First-principles data

Crystal & Symmetry & measured & Method & C33 [GPa] & C44 [GPa] & C66 [GPa] \\
\hline
Re2P & Pnma & - & vdW-DF3-opt2 & 513 & 213 & 179 \\
V & Im$\bar{3}$m & C44 = 43 GPa (bcc) & r²SCAN+D4 & 284 & 16.3 & 16.3 \\
cubic perovskite KNbO$_3$ & - & C44 = 90 GPa (cubic perovskite) & HSE06+D3 & 466 & 107 & 107 \\
karrooite (MgTi2O5) & Cmcm & - & HSEsol & 288 & 88.2 & 57.0 \\
brownmillerite-type Sr$_2$Co$_2$O$_5$ & Ima2 & - & r²SCAN+D4 & 194 & 50.5 & 57.2 \\
chalcopyrite CuGaSe$_2$ & - & - & vdW-DF3-opt2 & 87.2 & 38.4 & 39.0 \\
chalcopyrite CuGaS2 & I-42d & - & revPBE+D3 & 116 & 49.4 & 50.2 \\
zinc-blende GaSb & F-43m & C44 = 43.3 GPa (zincblende, single crystal) & OFR2 & 94.1 & 42.4 & 42.4 \\
TbN & Fm-3m & - & vdW-DF-cx & 368 & 119 & 119 \\
Th3P4-type La$_3$S$_4$ & - & - & HSE06+D3 & 141 & 38.1 & 38.1 \\
AlB2-type VB$_2$ & - & - & vdW-DF2 & 418 & 187 & 257 \\
Y-123 (Ba$_2$YCu$_3$O$_7$) & - & - & DFT (PBE) & 133 & 48.4 & 81.5 \\
2H-SnS$_2$ & - & C33 = 39 GPa (2H (also labelled 1T), trigonal berndtite, single crystal, 295 K, rho*v_L^2 from time-domain Brillouin scattering velocity) & revPBE+D3 & 42.4 & 17.2 & 49.5 \\
hcp Tc & - & - & BEEF-vdW & 532 & 119 & 124 \\
post-perovskite CaIrO$_3$ & - & - & r²SCAN+D3 & 371 & 71.0 & 84.5 \\
antifluorite Mg$_2$Sn & Fm$\bar{3}$m & C44 = 36.6 GPa & DFT (PBEsol) & 77.7 & 33.4 & 33.4 \\
pyrochlore Y2Ti2O7 & Fd-3m & C44 = 97.2 GPa (at room temperature, by resonant ultrasound spectroscopy, on a single crystal) & DFT (r2SCAN) & 362 & 105 & 105 \\
NbRh$_3$ & Pm$\bar{3}$m & - & DFT (r2SCAN) & 432 & 194 & 194 \\
delafossite CoPdO2 & R-3m & - & MS2 & 613 & 66.8 & 113 \\
AlB2-type CrB2 & P6/mmm & C33 = 343.3 GPa (single crystal, 300 K, rectangular parallelepiped resonance), C44 = 143.1 GPa (single crystal, 300 K, rectangular parallelepiped resonance), C66 = 233.2 GPa (single crystal, 300 K, rectangular parallelepiped resonance) & rev-vdW-DF2 & 443 & 153 & 236 \\
paraelectric SbSI & Pnma & - & DFT (PBEsol) & 25.5 & 19.8 & 8.9 \\
layered perovskite Sr$_2$RuO$_4$ & I4/mmm & C33 = 257.2 GPa (tetragonal layered perovskite, single crystal, 4 K, resonant ultrasound spectroscopy), C44 = 69.5 GPa (tetragonal layered perovskite, single crystal, 4 K, resonant ultrasound spectroscopy), C66 = 61.2 GPa (300 K, resonant ultrasound spectroscopy) & vdW-DF2 & 210 & 59.0 & 53.1 \\
rhombohedral Bi$_2$Se$_3$ & R$\bar{3}$m & - & HSE06+D3 & 55.1 & 30.2 & 35.5 \\
Y-124 (Ba$_2$YCu$_4$O$_8$) & - & - & DFT (r2SCAN) & 196 & 18.0 & 59.2 \\